We ran r2SCAN on the (11-20) surface of KCrS2 [P-3m1] (7.2 Å film) and found that its electron affinity is 3.1 eV. When In6TeS3Se2 [Cm] is calculated with PET-OMAD-S+D3(BJ) (machine-learned potential), the shear modulus (Hill average) is 16.75 GPa, the Young's modulus (Hill average) is 43.08 GPa and the Poisson's ratio (Hill average) is 0.286. We ran PET-OMat-S (machine-learned potential) on a neutral tin vacancy in SnGa2Y5 [Fmmm] (32-atom supercell, elemental reference states) and found that its formation energy is 3.4 eV. We ran PET-MAD-S 1.6 (machine-learned potential) on AuSc2Mg [P4/mmm] and found that its formation energy is -0.5 eV/atom. We ran MACE-MPA-0 (machine-learned potential) on the (100) facet of Pt8Co [I4/mmm] (film thickness 8.2 Å) and found that its surface energy is 2.1 J/m2. We ran PET-OMAD-S (machine-learned potential) on α-cuprous aluminum tetrabromide and found that its volume is 28 Å³/atom. As measured, it has a volume of 29.04 Å³/atom (293 K, diffraction). We ran r2SCAN on Ag2Sn [P-62m] and found that its lattice constant a is 8.142 Å and its lattice constant c is 3.137 Å. When Mo3B2 [P4/mbm] is calculated with r2SCAN, the density of states within about 0.4 eV of the Fermi level is 0.481 states/eV per atom. When the (11-20) facet of Ti6NO2 [P-31m] (film thickness 10.2 Å) is calculated with PBEsol+U, the density of states within about 0.2 eV of the Fermi level is 0.985 states/eV per atom. When the (11-20) surface of TaNb2VN4 [P3m1] (7.2 Å film) is calculated with r2SCAN (remark: doubtful), the magnetic moment is 0.0 μB/atom. We ran PBEsol on neutral interstitial chlorine in AgScNa2Cl6 [R3] (30-atom supercell) and found that its net spin moment of the cell is 1 μB and its largest spin moment on one atom is 0.232 μB. We ran HSE06 on ZnHg2S2Se [Cm] and found that its calculated widest gap near the Fermi level is 0.776 eV and its calculated gap between filled and empty levels is 0.776 eV. When ZnAgPtSc [F-43m] is calculated with r2SCAN, the volume is 17 Å³/atom. We ran vdW-DF2 on Sn6AuNi3 [C2/m] and found that its density of states within about 0.4 eV of the Fermi level is 0.395 states/eV per atom. We ran PBEsol on AlMo6Ti2 [C2/m] (remark: without LO-TO splitting) and found that its highest zone-center phonon is 331 cm-1. We ran AM05 on an antimony-on-tellurium substitution in Mg2SiTe4 [I-42m] (substitution level 1/20) (remark: doubtful: it includes the strain energy of another functional's geometry) and found that its substitution energy is 1.6 eV. We ran PBEsol on the (11-20) facet of ordered Sc0.5In0.5N [P3m1] (film thickness 5.3 Å) and found that its ionization potential is 4.5 eV. We ran DD-RSH-CAM on a phosphorus-on-nitrogen substitution in Zn2NBr [Pna2_1] (substitution level 1/8) and found that its calculated widest gap near the Fermi level is 3.411 eV and its calculated gap between filled and empty levels is 3.411 eV. In the lab, undoped Zn2NBr (Pna21) shows a band gap of 3.28 eV. We ran HSE06 on the (100) facet of strontium selenite [Pnma] (film thickness 18.7 Å) and found that its surface energy is 0.3 J/m2. We ran PBEsol on NbZr3N3 [Cmcm] and found that its bulk modulus is 237 GPa. When a neutral arsenic vacancy (site 1 of 2) in ordered In0.5Al0.5P0.25As0.75 [Amm2] (32-atom supercell) is calculated with HSE06, the calculated widest gap near the Fermi level is 1.071 eV and the calculated gap between filled and empty levels is 0.000 eV. When LiSnBr3 [P21/m] is calculated with r2SCAN, the formation energy is -1.3 eV/atom. We ran PBEsol on the (110) facet of ZrNH [F-43m] (film thickness 5.3 Å) and found that its ionization potential is 4.5 eV. We ran HSE06 on the (001) facet of AuMgSr [Pnma] (film thickness 17.8 Å) and found that its work function is 2.5 eV. When the (10-10) facet of PdPt3 [P6_3/mmc] (film thickness 9.4 Å) is calculated with PBEsol, the surface energy is 1.5 J/m2. When Fe substituting for Al (next to 1 C and 3 N) in Al8C3N4 [R-3m] (1 in 24) is calculated with LDA (remark: doubtful: it includes the strain energy of another functional's geometry), the substitution energy is 3.6 eV. When the (110) facet of BiAgSr2 [Fm-3m] (film thickness 11.2 Å) is calculated with HSE12s, the calculated band gap is 0.2 eV. When the (11-20) facet of GaCuPdCa [R3m] (film thickness 17.1 Å) is calculated with HSE06 (remark: doubtful: it includes the strain energy of another functional's geometry), the surface energy is 1.1 J/m2. We ran PBEsol on the (10-10) facet of Ni2W [P6/mmm] (film thickness 3.5 Å) and found that its density of states within about 0.2 eV of the Fermi level is 1.303 states/eV per atom, its spin polarisation near the Fermi level is -24.87 % and its largest spin moment on one atom is 0.608 μB. We ran PET-MAD-S 1.6 (machine-learned potential) on Ca3Ag2F8 [P2/m] and found that its volume is 18 Å³/atom. We ran PBEsol on the (100) surface of ZrAuCu [I4mm] (5.1 Å film) and found that its work function is 4.2 eV. When PdTeI [P4_2/mmc] is calculated with SevenNet-0 (machine-learned potential), the volume is 32 Å³/atom.